Simulation summary

NbCuO$_3$ (P2$_1$/c), (100)-plane biaxial strain: +0.8%; DFT (r2SCAN); mean atomic volume: 11 Å³/atom; vs measured: unstrained NbCuO3 (C2/m): volume 13.54 Å³/atom (diffraction)
Ir$_4$Ru$_3$ (I4/mmm); OFR2; DOS within ~0.2 eV of E$_F$: 0.938 states/eV per atom
Al$_2$CdZr (P4/mmm), in the ZrGaAl$_2$ lattice; hybrid DFT (HSE06); DOS within ~0.2 eV of E$_F$: 0.205 states/eV per atom; mean carrier speed at the Fermi energy: 9.681 10⁵ m/s; G$_{VRH}$: 89.73 GPa; isotropic Young's modulus in the Voigt–Reuss–Hill (VRH) scheme: 222.2 GPa; elastic tensor component C$_{11}$: 257.3 GPa; elastic tensor component C$_{12}$: 111.8 GPa
Pb$_2$SrN$_2$ (P$\bar{3}$m1); DFT (r2SCAN); bulk elastic modulus: 38 GPa
NaSnCl3 (Cm); TASK (remark: doubtful); harmonic mean of the directional hole effective masses: 1.306 m₀
Zn$_4$Rh$_8$CdMgSi$_2$ (I4/mmm); hybrid DFT (HSE06); mean atomic volume: 14 Å³/atom
PbHf$_3$ (Pm$\bar{3}$n); PET-OMat-S (machine-learned potential); lowest optical phonon frequency at Γ (imaginary shown as negative): 49.74 1/cm
Au$_3$Cr (I4/mmm); DFT (r2SCAN); mean atomic volume: 17 Å³/atom
Ti$_5$Co$_6$Nb (Cmmm), at 8 gigapascals; DFT (r2SCAN) (remark: doubtful: the average over energy may be far from the value at the Fermi level itself, and can even change the other way); DOS within ~0.4 eV of E$_F$: 0.654 states/eV per atom
Ru$_2$Mo (C2/m), ε_[100] = +2%, uniaxial; DFT (r2SCAN); mean atomic volume: 14 Å³/atom
InScB2N4 (P3m1), on the lattice of InAlB2N4; hybrid DFT (HSE06); computed E$_g$^dir: 2.732 eV; median optical transition energy E$_{med}$: 9.071 eV
Pt$_2$TaLi (P4/mmm); DFT (LDA); DOS within ~0.2 eV of E$_F$: 0.528 states/eV per atom
In7P5As2 (I-4m2); vdW-DF-cx (remark: doubtful: it includes the strain energy of another functional's geometry); formation enthalpy: -0.2 eV atom⁻¹
Pd$_8$TeSe (C2), (001)-plane biaxial strain: -1%; DFT (r2SCAN); mean atomic volume: 16 Å³/atom
Mn4CoCu7Al4 (P-43m); PBEsol+DMFT; largest lasting magnetic moment of any d shell in the paramagnetic regime: 3.241 μ_B; largest instantaneous d-shell magnetic moment: 3.440 μ_B
Cd$_3$Mn$_9$CN$_2$ (P$\bar{3}$m1); DFT (PBEsol); formation enthalpy: -0.1 eV atom⁻¹
CuLi$_2$Sr (Cmcm); PET-OMat-S (machine-learned potential); formation enthalpy: 0.0 eV atom⁻¹
Ti$_6$C$_5$S (C2/m), at 6 gigapascals; OFR2; DOS within ~0.4 eV of E$_F$: 0.296 states/eV per atom
AlRu$_6$ (R$\bar{3}$); DFT (PBEsol); DOS within ~0.2 eV of E$_F$: 1.194 states/eV per atom
CdSe (R$\bar{3}$m); HSE06+D3; m$_e$*: 0.17 m₀; vs measured: CdSe (P63mc): electron mass 0.13 m_e (at Γ)
PtRu$_5$CoW$_5$ (Imm2); OFR2; DOS within ~0.4 eV of E$_F$: 0.855 states/eV per atom
AlFeSc$_2$C (P4/mmm); DFT (LDA) (remark: without LO-TO splitting); highest optical phonon frequency at Γ: 802 1/cm
Al$_4$CdAs$_2$P$_2$S (Pm), (001)-plane biaxial strain: +1.5%; hybrid DFT (HSE06); computed electronic band gap: 2.2 eV
Ga$_8$CoLa$_2$ (P4/mmm), ε_[100] = -2%, uniaxial; PET-OMat-S (machine-learned potential); mean atomic volume: 20 Å³/atom